PET-OMat-S (machine-learned potential) run on ordered Sn₀.₂₅Si₀.₇₅ (P3m1), in the GeSi₃ lattice (remark: without LO-TO splitting) finished: highest Γ-point phonon frequency = 510 cm-1
r2SCAN meta-GGA run on La₂FeCoSi₂ (P-4m2), -1.5% biaxial strain parallel to (100) finished: mean density of states in a window of roughly ±0.2 eV centred on EF = 0.484 states/eV per atom
PET-MAD-S 1.6+D3(BJ) (machine-learned potential) run on Ga₂AlSb₃ (Imm2), P = 4.5 GPa finished: volume = 26.6 A^3/atom
DFT (PBEsol) run on SnS (Pnma), +1% strain applied along the [001] axis finished: a-axis length = 11.09 Å, b lattice parameter = 3.972 Å, c lattice constant = 4.269 Å, theoretical density = 5.326 g cm⁻³, average nearest-neighbor distance = 2.633 Å, minimum first-shell distance around Sn = 2.633 Å [lab value: SnS (Pnma): a = 11.4, b = 4.091, c = 4.21 Å (diffraction, on the paper's own axes); unstrained SnS (orthorhombic, Pnma): density = 5.2 g/cm³]
DFT-LDA run on CsMn₂P₂ (I4/mmm), -0.8% biaxial strain parallel to (001) finished: volume = 19.7 A^3/atom [lab value: unstrained CsMn2P2 (I4/mmm): volume = 23.87 Å³/atom (diffraction)]
DFT (PBE) run on ordered Sn₀.₇₅Si₀.₂₅O₂ (R-3) (remark: doubtful) finished: hole effective mass mh* harmonically averaged over directions = 2.921 m_e
DFT (PBEsol) run on CaMnSe₂ (I4₁/amd) finished: net spin moment = 0.00 μ_B/atom
PW91 run on Li₂HfWO₆ (R3), -1.5% strain applied along the [0001] axis (remark: doubtful) finished: average electron effective mass = 1.23 m_e
r2SCAN meta-GGA run on In₂BSb₃ (Imm2), +2.4% strain applied along the [001] axis finished: mean density of states in a window of roughly ±0.2 eV centred on EF = 0.047 states/eV per atom, strain energy per atom = 3.381 meV atom⁻¹, uniaxial stress (+ tensile, − compressive) = 1.629 GPa
r2SCAN meta-GGA run on Rh2CoNiAl4 (P4/mmm) finished: net spin moment = 0.04 μ_B/atom
r2SCANh run on α-GaPO₄, strained +4.5% in shear between [1-100] and [0001] (remark: doubtful: the step to a band edge, which was taken from another method's bands, may not hold here) finished: calculated band gap = 6.00 eV [lab value: unstrained GaPO4 (P3121): band gap = 7.1 eV]
revPBE+D3(BJ) run on ZnGeN₂ (R3m), P = 5 GPa finished: calculated band gap = 0.00 eV [lab value: ZnGeN2 (Pna21) at ambient pressure: band gap = 3.4 eV (direct)]